First-principles data

- orthorhombic ordered Ge<sub>0.5</sub>Si<sub>0.5</sub>O<sub>2</sub> (C222<sub>1</sub>): r2SCAN cell volume per atom 14 Å³ per atom
- NiAg3 (Pm-3m): PET-OMAD-S (machine-learned potential) cell volume per atom 15 Å³ per atom
- rocksalt BaS (Fm-3m): SevenNet-l3i5 (machine-learned potential) cell volume per atom 34 Å³ per atom; vs experiment: volume 32.58 Å³/atom (diffraction)
- K (Im-3m): PBEsol cell volume per atom 71 Å³ per atom; vs experiment: volume 75.62 Å³/atom (diffraction)
- 2H-CuAlO2 (P63/mmc): rigid-ion Morse (force field) cell volume per atom 10 Å³ per atom; vs experiment: volume 9.99 Å³/atom (diffraction)
- TaMoC2 (P-6m2): PBEsol cell volume per atom 11 Å³ per atom
- HfTiWVO8 (Pm): MACE-MPA-0 (machine-learned potential) cell volume per atom 19 Å³ per atom
- Cu2GaBi (P-6m2): SevenNet-l3i5 (machine-learned potential) cell volume per atom 19 Å³ per atom
- orthorhombic ordered Cd<sub>0.5</sub>Zn<sub>0.5</sub>Se<sub>0.75</sub>S<sub>0.25</sub> (Fmm2): Stillinger-Weber (force field) cell volume per atom 24 Å³ per atom
- Cs3BiSbBr9 (P3m1): PBEsol cell volume per atom 37 Å³ per atom
- trigonal ordered Ga<sub>0.5</sub>Al<sub>0.5</sub>N (P3m1): PBEsol cell volume per atom 11 Å³ per atom
- monoclinic Bi1 Sb3 Se4 Te2 (Pm): PET-MAD-S 1.6+D3(BJ) (machine-learned potential) cell volume per atom 29 Å³ per atom
- β-Ag<sub>2</sub>Te: PET-MAD-S 1.6 (machine-learned potential) cell volume per atom 23 Å³ per atom; vs experiment: volume 22.56 Å³/atom (297 K, diffraction)
- monoclinic Co4 Hf1 Mo2 Nb1 Si4 (Pm): SevenNet-l3i5 (machine-learned potential) cell volume per atom 13 Å³ per atom
- monoclinic As2 Nb1 (C2/m): PBEsol cell volume per atom 18 Å³ per atom; vs experiment: volume 18.01 Å³/atom (295 K, diffraction)
- hexagonal K1 Mo3 Te3 (P6<sub>3</sub>/m): PBEsol cell volume per atom 26 Å³ per atom
- GaP (R-3m): LDA cell volume per atom 20 Å³ per atom; vs experiment: GaP (F-43m): volume 20.24 Å³/atom (diffraction)
- orthorhombic Au1 Pd1 Sn8 (C222): PBE cell volume per atom 26 Å³ per atom
- B2 MgLa: PBE cell volume per atom 31 Å³ per atom; vs experiment: volume 31.17 Å³/atom (diffraction)
- orthorhombic Mg1 Mo1 O4 (Cmcm): SevenNet-l3i5 (machine-learned potential) cell volume per atom 14 Å³ per atom; vs experiment: Mg1 Mo1 O4 (C2/m): volume 13.23 Å³/atom (293 K, diffraction)
- orthorhombic Cl1 Ga1 Te1 (Pnnm): PET-OMat-S+D3(BJ) (machine-learned potential) cell volume per atom 28 Å³ per atom; vs experiment: volume 28.80 Å³/atom (diffraction)
- orthorhombic Hf1 N5 Nb1 Zr3 (Imm2): PBEsol cell volume per atom 11 Å³ per atom
- cubic Ba2 O6 Ru1 Zr1 (Fm-3m): revPBE cell volume per atom 14 Å³ per atom
- B2 FeTi: r2SCAN cell volume per atom 13 Å³ per atom; vs experiment: volume 13.18 Å³/atom (diffraction)
- cubic ordered Al<sub>0.75</sub>Ga<sub>0.25</sub>Sb (P-43m): PBEsol cell volume per atom 29 Å³ per atom
- orthorhombic ordered Ga<sub>0.2</sub>Al<sub>0.8</sub>Sb (Imm2): PET-OMAD-S (machine-learned potential) cell volume per atom 29 Å³ per atom
- orthorhombic As1 Cu3 Se4 (Fmm2): PBEsol cell volume per atom 21 Å³ per atom
- trigonal Co2 Fe3 Ni1 (P-3m1): MEAM (force field) cell volume per atom 12 Å³ per atom
- α-GeTe: PET-MAD-S 1.6 (machine-learned potential) cell volume per atom 28 Å³ per atom; vs experiment: GeTe (Fm-3m): volume 26.81 Å³/atom (diffraction)
- monoclinic ordered AlTa<sub>0.5</sub>Nb<sub>0.5</sub>O<sub>4</sub> (Cm): r²SCAN+rVV10 cell volume per atom 12 Å³ per atom
- cubic Fe (Fm-3m): PBEsol (remark: doubtful) cell volume per atom 10 Å³ per atom; vs experiment: volume 11.58 Å³/atom (diffraction)
- orthorhombic Mg2 O3 Zn1 (Immm): PET-OMAD-S (machine-learned potential) cell volume per atom 9 Å³ per atom